When chalcopyrite copper aluminium disulphide is calculated with vdW-DF2, the aggregate shear modulus is 33.1 GPa, the polycrystalline Young's modulus E is 85.0 GPa, the polycrystalline Poisson's ratio ν is 0.284, the c11 is 91.9 GPa, the c12 is 49.4 GPa and the c13 is 53.1 GPa. When TbIG garnet is calculated with B3LYP (remark: 4f moments left out), the Fe spin moment is 3.96 Bohr magnetons. We ran DFT-PBEsol on rock-salt PbTe (Fm-3m) and found that its low-frequency dielectric constant is 193. Measurements on it find a static permittivity of 425 (rock-salt). We ran revPBE on CaZn2P2 (P-3m1, trigonal) and found that its volume per atom is 20 A^3/atom. Experiment gives CaZn2P2 (P-3m1) a volume of 19.31 Å³/atom (diffraction).